First-principles data

## V$_4$Zn$_5$ [I4/mmm, #139], biaxial ε$_∥$ = -1.6%, (001) plane
AM05 results
electronic DOS in a window of about ±0.2 eV centered on the Fermi energy: 0.714 states/eV per atom

## LiAu$_2$Sb$_2$ [I4/mmm, #139], pressure: 1 GPa
PBE results
cell volume per atom: 25 A^3/atom

## MgSnN$_2$ [P3m1, #156], (11$\bar{2}$0)-plane biaxial strain: +1.6%, cell clamped out of plane
PBE results
strain energy per atom: 5.584 meV atom⁻¹
average in-plane stress (tensile positive): 3.925 GPa

## wurtzite HgSe
PBEsol results
volumetric mass density: 7.991 g/cm³
nearest-neighbor distance averaged over all atoms: 2.660 Å
a: 4.346 Å
c: 7.105 Å
Hg-site bond length averaged over the 4 nearest neighbours: 2.662 Å
experimental value: HgSe (F-43m): density = 8.25 g/cm³ (300 K)

## ScInS$_3$ [Cm, #8]
PBE results
E$_{form}$: -1.2 eV/atom

## Li$_2$HgPb [P6$_3$/mmc, #194]
PBEsol results
cell volume per atom: 23 A^3/atom

## VAlO$_3$ [R3c, #161], AFM stacking of FM (10$\bar{1}$0) layers
PBE results
maximum spin magnetic moment on a single atom: 1.430 μB
total energy referenced to the ferromagnetically initialised calculation: 48.28 meV per V atom

## polar orthorhombic ZrO$_2$, biaxial ε$_∥$ = +3%, (100) plane
PET-MAD-S 1.6+D3(BJ) (machine-learned potential) results
cell volume per atom: 12 A^3/atom
experimental value: unstrained ZrO2 (Pca21): volume = 11.28 Å³/atom (diffraction)

## Ru$_2$Nb$_3$N$_5$ [R$\bar{3}$m, #166], pressure: 6 GPa
PET-OMat-S (machine-learned potential) results
cell volume per atom: 10 A^3/atom

## SnGe [P63mc]
r2SCAN results
incompressibility: 55 GPa

## BN [F$\bar{4}$3m, #216], pressure: 4.5 GPa
r2SCAN results
mean electronic dielectric constant ε$_∞$: 4.443
zero-frequency electronic refractive index (directional average): 2.108
n$_e$ − n$_o$: 0.000
experimental value: BN (hexagonal layered (hBN), P63/mmc) at ambient pressure: size of the birefringence = 0.9 (single crystal, at 250 nm, optically negative, imaging spectroscopic ellipsometry); BN (zincblende, F-43m) at ambient pressure: electronic permittivity = 4.5, refractive index = 2.1 (300 K)

## La2O3 [P6/mmm], +1% biaxial strain in the (0001) plane
PBE results
cell volume per atom: 24 A^3/atom
experimental value: unstrained La2O3 (Ia-3): volume = 18.62 Å³/atom (diffraction)